Compound	Symmetry	System	Method	Remark	Result	expt.
Hg3Zn2S4Te	R3m	-	PET-MAD-S 1.6 (machine-learned potential)	without LO-TO splitting	top optical phonon 324 cm⁻¹	-
cotunnite-type PbF2	-	-	RS-DDH	-	calculated band gap 6.42 eV	PbF2 (phase not stated): band gap = 5.8 eV (300 K)
InAgTe2	R3m	-	HSE06	-	density of states within about 0.2 eV of the Fermi level 0.067 states/eV per atom	-
WS3	P4/ncc	-	LDA	doubtful: it includes the strain energy of another functional's geometry	energy of formation -0.42 eV per atom	-
Rb2TeO3	P321	-	PBEsol	-	energy of formation -1.51 eV per atom	-
GaW6Ti	Amm2	-	PBEsol	-	lowest optical phonon at the zone centre (negative if imaginary) 95.16 cm⁻¹; electron-phonon coupling constant λ 0.828; electrons' mean free path at 300 K 4.422 nm	-
Te	P3121	-	B1WC	-	volume 32.6 Å³ per atom	volume = 33.77 Å³/atom (diffraction)
Al4Cu5Hf	P4/mmm	-	r2SCAN+SOC	-	energy of formation -0.21 eV per atom	-
Ra2YSbO6	Fm-3m	-	LDA	doubtful: it includes the strain energy of another functional's geometry	energy of formation -3.05 eV per atom	-
MoBa3O6	C2/m	(010)-plane biaxial strain: +2%	PBEsol	without LO-TO splitting	top optical phonon 735 cm⁻¹	-
GaAgPdBa	R3m	-	PBEsol	-	density of states within about 0.2 eV of the Fermi level 0.585 states/eV per atom; mean Fermi velocity 5.163 10⁵ m/s; shear modulus (Hill average) 19.87 GPa; Young's modulus (Hill average) 53.09 GPa; elastic constant C11 101.6 GPa; elastic constant C12 50.66 GPa	-
BaLuPd2P2	P-3m1	-	LDA	-	volume 19.9 Å³ per atom	-
La3As2Te	Immm	-	HSE06	-	density of states within about 0.2 eV of the Fermi level 0.268 states/eV per atom; shear modulus (Hill average) 40.03 GPa; Young's modulus (Hill average) 100.1 GPa; Poisson's ratio (Hill average) 0.250; longitudinal speed of sound in a polycrystal 4.389 km/s; transverse speed of sound in a polycrystal 2.534 km/s	-
ordered AlP0.6Sb0.4	R3m	(10-10)-plane biaxial strain: -3%	HISS+SOC	-	volume 22.6 Å³ per atom	-
Cu2Ni	I4/mmm	[110] axis strained uniaxially by -1.6%	optPBE-vdW	-	lowest optical phonon at the zone centre (negative if imaginary) 144.2 cm⁻¹	-
ordered AlTe0.5S0.5	C2/m	-	rev-vdW-DF2	-	bulk modulus 28 GPa	-